Calculations on chalcopyrite MgSiN2 (space group I-42d) with r2SCANh yield a calculated direct band gap of 4.99 eV, a ρ_calc of 3.18 g/cm³ and an energy relative to competing phases of 34 meV/atom. As measured, MgSiN2 (Pna21) has a smallest direct gap of 6.35 eV (film, optical transmittance) and a density of 3.12 g/cm³ (X-ray density, X-ray powder diffraction). With PBE, we obtain for CaGaSiH (space group P3m1) a calculated direct band gap of 1.34 eV. With HSE06, we obtain for lutetium hafnate (space group Cmmm) a calculated direct band gap of 3.28 eV and a ρ_calc of 9.83 g/cm³. Measurements on Lu2Hf2O7 (defect-fluorite, Fm-3m) find a density of 9.95 g/cm³. Calculations on rubidium hexafluorohafnate(IV) (space group P-3m1) with PBE0 yield a calculated direct band gap of 10.08 eV, a ρ_calc of 4.72 g/cm³ and an energy relative to competing phases of -16 meV/atom. Calculations on Rb2SiP2 (space group Ibam) with HSEsol yield a calculated direct band gap of 2.50 eV and a ρ_calc of 3.00 g/cm³. Calculations on Rb2Te2 (rubidium telluride) (space group Cmmm) with HSE06 yield a calculated direct band gap of 1.11 eV. Calculations on potassium metaantimonate (space group I4132) with HSE06 yield a calculated direct band gap of 4.52 eV. With HSE06, we obtain for OsTeS (space group P213) a calculated direct band gap of 0.95 eV. With r2SCAN+U, we obtain for potassium trifluorochromate(II) (space group P3121) a calculated direct band gap of 1.51 eV. Calculations on LiBaP3O9 (space group R3) with HSE06 yield a calculated direct band gap of 7.34 eV. Calculations on LiPbLuF6 (lithium lead lutetium fluoride) (space group P-6) with PBE0 yield a calculated direct band gap of 6.29 eV, a calculated band gap with SOC of 5.94 eV, a ρ_calc of 7.17 g/cm³ and an energy relative to competing phases of 85 meV/atom. With HSE06, we obtain for SrThBr6 (strontium thorium bromide) (space group R-3) a calculated direct band gap of 5.54 eV.